Calculated properties

At the PBEsol level, ZrW2CrN2 (P4mm) shows a theoretical band gap of 0.00 eV. At the MS2 level, wurtzite beryllium selenide shows a theoretical band gap of 3.64 eV. Experimentally, BeSe (F-43m) has a band gap of 4.2 eV. At the revPBE0 level, Ag2CdGeS4 (I-4) shows a theoretical band gap of 2.77 eV. In experiments on Ag2CdGeS4 (Pna21), the band gap is 2.32 eV (UV/vis/NIR diffuse reflectance). At the HSEsol level, the (10-10) surface of La3Pd6Zn2Al (P-3m1) (4.9 Å slab) shows a theoretical band gap of 0.00 eV. According to HSE12s, the (001) surface of WCr (P4/nmm) (12.0 Å slab) has a theoretical band gap of 0.00 eV. At the HSE06 level, the (11-20) surface of ordered HfAs0.5P0.5 (R3m) (9.1 Å slab) shows a theoretical band gap of 0.00 eV. According to r2SCAN+SOC, Sc2SnN (P63/mmc) has a theoretical band gap of 0.00 eV. According to PBEsol+D3, GaS2 (P-1) has a theoretical band gap of 0.97 eV. At the HSE06 level, the (010) surface of Au4InSn2 (Pbam) (5.2 Å slab) shows a theoretical band gap of 0.00 eV. According to LDA, Ti2RuSi2 (P4/mbm) has a theoretical band gap of 0.00 eV. According to r2SCAN, the (11-20) surface of CsTlTe (P3m1) (14.9 Å film) has a theoretical band gap of 1.20 eV. According to rev-vdW-DF2, ZrOsAs (P-62m) has a theoretical band gap of 0.00 eV. When it is measured, the band gap is 0 eV (C22 (Fe2P type), a metal, no gap). At the HSE06 level, the (110) surface of Sc2IrCo (Fm-3m) (11.1 Å film) shows a theoretical band gap of 0.00 eV. According to evGW0@r2SCAN, ordered ZnSn0.5Ge0.5WO6 (P-3) has a theoretical band gap of 4.11 eV. According to PBEsol, the (110) surface of VCo4Al5 (P4/mmm) (4.0 Å slab) has a theoretical band gap of 0.00 eV. At the HSE06 level, the (10-11) surface of W6Ni7 (R-3m) (4.0 Å film) shows a theoretical band gap of 0.00 eV. According to PBEsol, C40 vanadium disilicide has a theoretical band gap of 0.00 eV. In experiments on it, the band gap is 0 eV (a metal, no gap). According to MGGAC, Pd5AuBi2 (I4/mmm) has a theoretical band gap of 0.00 eV. According to HISS, a slab cut parallel to the (110) plane of Mg2Cr2O7 (approximately 15 Å thick, indexed in the ordered unit cell, with S on the outermost O sites) (remark: doubtful: the cells may be in different spin or electronic states, so their differences needn't come from the stated change) has a theoretical band gap of 0.62 eV. According to PBEsol, the (100) surface of LaCoBN (P4/nmm) (5.5 Å slab) has a theoretical band gap of 0.00 eV. According to HSE06, the (100) surface of YbCuAs2 (P4/nmm) (9.7 Å slab) has a theoretical band gap of 0.00 eV. According to HSE06, the (001) surface of LaVO4 (lanthanum vanadate) (I41/a) (5.9 Å slab) has a theoretical band gap of 5.00 eV. Measurements on LaVO4 (P21/c) find an optical gap of 3.4 eV (roughly, from a Tauc plot that assumes an indirect gap, at room temperature, by diffuse reflectance, on a polycrystal). According to PBEsol, the (110) surface of ScZrRuIn (P4mm) (9.1 Å slab) has a theoretical band gap of 0.00 eV. According to BLYP, ScPdCuSn (F-43m) has a theoretical band gap of 0.00 eV.